Simulation summary

Mo3CrN4 [P-3m1], (10-10) surface, 9.7 Å film; PBEsol (remark: doubtful); theoretical band gap 0.0 eV
Sr2CuO3 [Immm, no. 71]; PBEsol; volume 14 Å³ per atom; vs experimental value: volume 14.54 Å³/atom (diffraction)
Zr2As3Se [P4mm]; r²SCAN; lattice parameter a 3.810 Å; lattice parameter c 8.078 Å
GaAlN2 [P1, no. 1], As replacing N (site 3 of 6), 1 in 12; LAK; theoretical max. energy gap near EF 2.195 eV; theoretical occupied-unoccupied gap 2.195 eV
AlIn2GaO6 [R3]; PBE (remark: doubtful: it includes the strain energy of another functional's geometry); enthalpy of mixing ΔH_mix from the R3 end members In3GaO6 and Al3GaO6 25.74 meV/atom
rock-salt ZrN, (110) face, 11.3 Å film; PBEsol; mean NN distance 2.207 Å; film thickness measured between the outermost atomic centers 9.484 Å; shortest interatomic distance d_min 2.151 Å
alpha-Si3N4 [P31c], neutral Si interstitial, 28-atom cell, Si-rich; LAK (remark: doubtful: it includes the strain energy of another functional's geometry); ΔEf 6.9 eV
AlGa3N4 [P3m1, no. 156], neutral vacant Al site, 32-atom cell; TPSS; net spin magnetization integrated over the cell 3 μB; largest single-site spin moment (m_max) 0.525 μB